Simulation summary

Within SOGGA11, SrPdO₃ (C2/m, monoclinic) ((010) plane strained biaxially by +2%) is found to have a relative permittivity εr (electronic contribution, averaged over directions) of 5.319 and a static refractive index n(0) averaged over directions of 2.306.

YScGa2O4Se2 (I4mm) was studied in GGA-PBEsol (remark: doubtful), where its relative permittivity εr (electronic contribution, averaged over directions) equals 5.943 and its static refractive index n(0) averaged over directions equals 2.438.

Rb₂PdF₆ (P3̄m1, trigonal) was studied in HLE16, where its relative permittivity εr (electronic contribution, averaged over directions) equals 2.251, its static refractive index n(0) averaged over directions equals 1.500 and its Δn (ne − no) equals -0.043.

Within r²SCAN, Na2AlInH8 (Amm2) is found to have a relative permittivity εr (electronic contribution, averaged over directions) of 2.832 and a static refractive index n(0) averaged over directions of 1.683.

SrTiO₃ (P2₁/m, monoclinic) was studied in r2SCAN+D3(BJ)-ATM, where its relative permittivity εr (electronic contribution, averaged over directions) equals 3.368 and its static refractive index n(0) averaged over directions equals 1.835. Measurements on SrTiO3 (Pm-3m) find an electronic permittivity of 5.8 (powder, infrared reflectivity fit) and a refractive index of 2.3977 (at 610 nm).

Ca2Br3F (Pn-3m) was studied in GGA-PBEsol, where its relative permittivity εr (electronic contribution, averaged over directions) equals 3.407, its static refractive index n(0) averaged over directions equals 1.846 and its Δn (ne − no) equals 0.000.

zinc blende BeSe (F4̄3m, cubic) was studied in HLE16, where its relative permittivity εr (electronic contribution, averaged over directions) equals 5.073, its static refractive index n(0) averaged over directions equals 2.252 and its Δn (ne − no) equals 0.000. Experimentally, it has an electronic permittivity of 6.1.

NaGeP (P3m1, trigonal) was studied in GGA-PBEsol, where its relative permittivity εr (electronic contribution, averaged over directions) equals 10.85 and its static refractive index n(0) averaged over directions equals 3.294.